formula & space group & case & theory & remark & result & observed \\
\hline
2H-NbS$_2$ & - & freestanding sheet, 4 layers thick & DFT (r2SCAN) & - & E$_{vac}$ − E$_F$ 6.24 eV & - \\
Ag$_2$GeS$_3$ & Cmc2$_1$ & (100) slab, film thickness 11.7 Å & PBEsol+D3(BJ) & - & E$_{vac}$ − E$_{CBM}$ 4.46 eV & - \\
Ba$_2$Si & Fm-3m & (111) slab, film thickness 13.9 Å & DFT-PBE & - & computed direct gap E$_g$,dir 0.297 eV & - \\
alpha-ZrSi & Pnma & (001) slab, film thickness 7.9 Å & DFT-PBEsol & - & E$_{surf}$ 2.52 J/m^2 & - \\
hexagonal-diamond Ge & P6$_3$/mmc & (11-20) slab, H-capped slab of thickness 6.1 Å & hybrid DFT (HSE06) & - & ionization potential (IP) 5.40 eV & - \\
CoNiSi$_4$ & P4/mmm & (101) slab, film thickness 6.2 Å & DFT (LDA) & doubtful: it includes the strain energy of another functional's geometry & E$_{surf}$ 1.66 J/m^2 & - \\
CrB$_4$ & Pnnm & (010) slab, film thickness 10.9 Å & DFT (r2SCAN) & - & mean nearest-neighbour distance 1.766 angstrom; geometric slab thickness excluding atomic radii 10.07 angstrom; shortest interatomic distance d$_{min}$ 1.613 angstrom & - \\
BaFe2S4 & I4/m & - & DFT (r2SCAN) & - & density of states within about 0.2 eV of the Fermi energy 0.620 states/eV per atom & - \\
hexagonal close-packed Pd & - & neutral B at an interstitial site, 36-atom simulation cell & DFT-PBEsol & doubtful & density of states within about 0.4 eV of the Fermi energy 1.517 states/eV per atom & - \\
NiFe & - & (101) slab, approximately 10 Å thick, {111} in cubic notation, with ruthenium replacing the outermost iron & DFT-PBE & - & net magnetization 1.19 μ_B/atom & - \\
InGaMgO4 & R3m & - & optB86b-vdW & doubtful: it includes the strain energy of another functional's geometry & formation energy per atom -2.20 eV per atom & - \\
NbHfTe$_4$ & P-6m2 & - & r2SCAN+rVV10 & - & density of states within about 0.4 eV of the Fermi energy 0.538 states/eV per atom & - \\
orthorhombic GeS & - & Se-on-S substitution, 1-in-16 replacement & r2SCAN+rVV10 & - & unit-cell edge length a 10.64 angstrom; lattice parameter b 3.613 angstrom; cell length c 4.449 angstrom; avg. dopant–NN distance (3 neighbors) 2.544 angstrom; volumetric strain based on volume per atom 0.847 % & - \\
Cr2AlB2 & Cmmm & Ga substituting for Al, under +1% of biaxial strain in the (100) plane (on the ordered crystal's own axes), 1 in 5 & SevenNet-0 (machine-learned potential) & - & substitutional energy 0.60 eV & - \\
marcasite-type RuSb2 & Pnnm & (010) surface, 10.0 Å film & DFT (r2SCAN) & - & E$_{vac}$ − E$_F$ 4.73 eV & - \\
Co$_2$PdNi$_4$ & C2/m & - & DFT (r2SCAN) & - & computed bandgap energy 0.00 eV & - \\
rhombohedral GeSe & - & freestanding sheet, 2 layers thick & DFT (r2SCAN) & doubtful & E$_{vac}$ − E$_{CBM}$ 3.44 eV & GeSe (Pnma): electron affinity = 4.27 eV (ionisation energy less the band gap) \\
HfGeZr$_2$S$_8$ & P-42m & - & DFT-PBE & - & unit-cell edge length a 6.230 angstrom; cell length c 6.180 angstrom & - \\
bulk Janus 3R-MoSSe & - & freestanding sheet, 2 layers thick & rev-vdW-DF2 & - & computed bandgap energy 0.90 eV & MoSSe (P3m1): optical gap = 1.68 eV (film, 1 layer, photoluminescence) \\
CaCdZn & Ima2 & (010) slab, film thickness 12.0 Å & DFT-PBE & - & E$_{vac}$ − E$_F$ 2.90 eV & - \\
Ga$_2$TeSe & - & freestanding sheet & DFT (r2SCAN) & doubtful & ionization potential (IP) 5.39 eV & - \\
BiInSe$_3$ & R3m & freestanding sheet, 1-layer slab & PBE+D3(BJ) & - & mean nearest-neighbour distance 2.798 angstrom; out-of-plane distance between the outermost atoms 6.712 angstrom; unit-cell edge length a 4.045 angstrom & - \\
WMo & Cmmm & (010) surface, 9.0 Å film & DFT (r2SCAN) & - & E$_{vac}$ − E$_F$ 4.78 eV & - \\
Bi$_4$AsTe$_3$SeBr & Cm & - & PBEsol+D3(BJ) & - & mixing enthalpy with respect to C2/m Bi$_4$AsTe$_4$Br and C2/m Bi$_4$AsSe$_4$Br 7.056 meV atom⁻¹ & - \\